DFT results

orthorhombic indium oxybromide (InOBr) (space group Pmmn, No. 59) (uniaxially strained by +4.5% along [010]) was studied in PBE+D3(BJ), where its longest distance from In to its first shell of neighbours equals 2.236 Å and its mean transverse strain equals -1.337 %.
Within DFT-PBEsol, orthorhombic HfZrNb2O8 (space group Amm2, No. 38) is found to have a formation energy of -3.01 eV per atom.
ringwoodite (magnesium orthosilicate) (shear strain of +3.6% between the [001] and [110] directions) was studied in HSE06+D3(BJ), where its theoretical smallest direct gap equals 6.547 eV. Experimentally, unstrained Mg2SiO4 (forsterite, Pnma) has an optical gap of 7.5 eV (single crystal, onset of absorption, possibly excitonic, band gap may be higher, optical transmission).
monoclinic BeCd2HgS4 (space group Pm, No. 6) was studied in SCAN (remark: doubtful: it includes the strain energy of another functional's geometry), where its formation energy equals -0.69 eV per atom.
orthorhombic TiVCo2Si2 (space group Pmn2_1, No. 31) (biaxially strained by +0.75% in the (001) plane) was studied in DFT-PBE, where its longest distance from V to its first shell of neighbours equals 2.865 Å and its strain normal to the (001) plane equals -0.568 %.
Within HSE06@PBE, a sheet of W2MoS3Se3 (-1.2% uniaxial strain in its plane, at right angles to a shortest lattice vector) (remark: doubtful) is found to have an ionization energy of 5.46 eV.
Within PBE+D3(BJ), rhombohedral phosphorus triiodide (PI3) (space group R-3, No. 148) is found to have a lowest optical phonon at the zone centre (negative if imaginary) of 39.52 cm⁻¹, a mean electronic relative permittivity of 7.213, a long-wavelength refractive index (mean over directions) of 2.686 and a birefringence (extraordinary less ordinary index) of -0.316.
Within DFT-PBEsol, tetragonal Ga2AlAs3 (space group I-4m2, No. 119) is found to have a volume of 22.8 Å³ per atom.
orthorhombic GeTi3O8 (space group Pmmm, No. 47) (in the unit cell of GeSn3O8) was studied in PBE+U, where its hole mass (harmonic mean over directions) equals 2.026 m_e.
Within PET-MAD-S 1.6 (machine-learned potential), monoclinic MgCdZn2S4 (space group Pm, No. 6) is found to have a bulk modulus of 66 GPa.
Within PBE+D3(BJ), tetragonal RbMg2AsSe (space group I-4m2, No. 119) is found to have a lowest optical phonon at the zone centre (negative if imaginary) of 34.43 cm⁻¹.
BaB2MnO6 (space group R-3c) was studied in PBE+U, where its formation energy equals -2.71 eV per atom.
tetragonal scheelite BVO (space group I4_1/a, No. 88) (uniaxially strained by +1.5% along [110]) was studied in DFT-PBEsol, where its theoretical smallest direct gap equals 2.132 eV.
Within DFT-PBE, cubic LiMn2Se4 (space group Fd-3m, No. 227) is found to have a magnetic moment of 0.99 μB per atom.
Within DFT-PBE, orthorhombic Fe2CoPd2Ni (space group Amm2, No. 38) is found to have a magnetic moment of 1.49 μB per atom.
orthorhombic zinc metasilicate (ZnSiO3) (space group Ibam, No. 72) was studied in DFT-PBEsol, where its theoretical smallest direct gap equals 3.557 eV.
tetragonal ZrAgZnC2 (space group I-4m2, No. 119) (biaxially strained by -2.4% in the (001) plane) was studied in PET-OMAD-S (machine-learned potential), where its lowest optical phonon at the zone centre (negative if imaginary) equals 64.52 cm⁻¹.
rhombohedral CrFe3O6 (space group R3, No. 146) (biaxially strained by +2% in the (0001) plane) was studied in DFT-PBE, where its largest spin moment on one atom equals 3.505 μB and its mean in-plane stress, positive in tension equals 6.460 GPa.
trigonal HfMo2N3 (space group P-3m1, No. 164) was studied in DFT-PBEsol, where its volume equals 10.3 Å³ per atom.
Within DFT-PBEsol, cubic vanadium nitride (VN) (space group F-43m, No. 216) is found to have a volume of 10.5 Å³ per atom. In experiments on VN (Fm-3m), the volume is 8.79 Å³/atom (diffraction).
Within CHGNet 0.3.0 (machine-learned potential), orthorhombic TaRuO4 (space group Cmmm, No. 65) is found to have a shear modulus (Hill average) of 38.11 GPa, a Young's modulus (Hill average) of 107.0 GPa, a Poisson's ratio (Hill average) of 0.404, a longitudinal speed of sound in a polycrystal of 5.347 km/s, a transverse speed of sound in a polycrystal of 2.148 km/s and an elastic Debye temperature of 320.0 K.
Within DFT-PBEsol, a 2D form of aluminum monoselenide (AlSe) is found to have a hole mass (harmonic mean over directions) of 0.761 m_e.
Within DFT (LDA), Mg3Cd5O8 (space group Pm) (remark: doubtful: it includes the strain energy of another functional's geometry) is found to have a formation energy of -1.81 eV per atom.
cubic V6AuSi (space group Pm-3, No. 200) was studied in MACE-MPA-0 (machine-learned potential), where its shear modulus (Hill average) equals 62.29 GPa, its Young's modulus (Hill average) equals 165.4 GPa, its elastic constant C11 equals 248.4 GPa, its elastic constant C12 equals 115.5 GPa and its elastic constant C44 equals 59.65 GPa.